{"formula": "trigonal ZrGe2O6", "sg": "P-31m, trigonal", "xc": "PET-OMAD-S (machine-learned potential)", "C44 [GPa]": 140.3, "Poisson's ratio (Hill)": 0.276, "polycrystalline P-wave velocity [km s⁻¹]": 7.995, "polycrystalline shear wave velocity [km s⁻¹]": 4.446, "θ_D^el [K]": 674.2}
{"formula": "BaCaIn2Al2Te8", "sg": "P422", "xc": "r2SCAN+D4", "m_h* (harmonic average over directions) [mₑ]": 0.612, "ω_max(Γ) of the simulation cell [1/cm]": 324.1, "ΔE_mix vs. P4/nbm BaInAlTe4 and P4/nbm CaInAlTe4 [meV/atom]": 3.091}
{"formula": "rhombohedral Mo3As2P", "sg": "R32, rhombohedral", "xc": "r2SCAN", "mass per unit volume [g cm⁻³]": 8.319, "average nearest-neighbor distance [Å]": 2.504, "cell length a [Å]": 5.742, "c lattice constant [Å]": 9.827, "mean interatomic distance between phosphorus and its 6 nearest neighbouring atoms [Å]": 2.496, "mean interatomic distance between arsenic and its 6 nearest neighbouring atoms [Å]": 2.532}
{"formula": "orthorhombic BaAg2SnS4", "sg": "I222, orthorhombic", "case": "-2.4% uniaxial strain along [010]", "xc": "GW (G₀W₀@HSE06)", "theoretical smallest direct gap [eV]": 2.511}
{"formula": "BaNbP2O8", "sg": "C2/m", "case": "+2.25% uniaxial strain along [100], other dimensions held", "xc": "MACE-MPA-0 (machine-learned potential)", "energy difference ΔE with respect to the unstrained lattice [meV/atom]": 1.902, "σ (uniaxial, tension positive) [GPa]": 1.758}
{"formula": "Sr3Sc2Li2O5Se2", "sg": "I4/mmm", "xc": "r2SCAN+D3(BJ)", "frequency of the lowest Γ-point optical mode (negative values denote imaginary frequencies) [1/cm]": 16.47, "mean electronic dielectric constant ε_∞": 4.347, "static refractive index n(0) averaged over directions": 2.085, "refractive index difference n_e − n_o": 0.002}
{"formula": "LiTiRuBi", "sg": "F-43m", "xc": "PBEsol", "C44 [GPa]": 55.58, "Poisson's ratio (Hill)": 0.346, "polycrystalline P-wave velocity [km s⁻¹]": 4.545, "polycrystalline shear wave velocity [km s⁻¹]": 2.205, "θ_D^el [K]": 293.3}
{"formula": "monoclinic Al4N3P", "sg": "Cm, monoclinic", "case": "+0.75% shear strain between [010] and [100]", "xc": "r2SCAN", "remark": "without LO-TO splitting", "highest-frequency Γ mode without LO–TO splitting [1/cm]": 661}
{"formula": "monoclinic PS", "sg": "C2/c, monoclinic", "case": "at 4 GPa", "xc": "rVV10", "theoretical smallest direct gap [eV]": 1.470}
{"formula": "orthorhombic Ti3Mo", "sg": "Cmcm, orthorhombic", "xc": "BEEF-vdW", "mean atomic volume [Å³/atom]": 16.5}
{"formula": "tetragonal SrSiN2", "sg": "I-42d, tetragonal", "xc": "evGW0@PBEsol", "theoretical energy band gap [eV]": 4.85, "experimental value": "SrSiN2 (P21/c): optical gap 4.2 eV (roughly, at an unstated temperature)"}
{"formula": "IrAl", "sg": "P4/mmm", "xc": "OFR2", "density of states N(E) averaged over approximately E_F ± 0.4 eV [states/eV per atom]": 0.356}
{"formula": "cubic Sr6Pb2SO", "sg": "Fm-3m, cubic", "xc": "rSCAN", "remark": "doubtful: the cell and its end members may not have kept one structure", "ΔE_mix vs. Pm-3m Sr3PbO and Pm-3m Sr3PbS [meV/atom]": -3.553}
{"formula": "cubic Ca6ZrS8", "sg": "Fm-3m, cubic", "xc": "HSE06", "theoretical smallest direct gap [eV]": 3.103}
{"formula": "orthorhombic ordered Hf2.5Ti0.5In", "sg": "C222, orthorhombic", "xc": "PET-OMAD-S (machine-learned potential)", "mean atomic volume [Å³/atom]": 20.6}
{"formula": "rhombohedral CaIn4Sb2", "sg": "R-3m, rhombohedral", "xc": "PBEsol", "density of states N(E) averaged over approximately E_F ± 0.2 eV [states/eV per atom]": 0.613}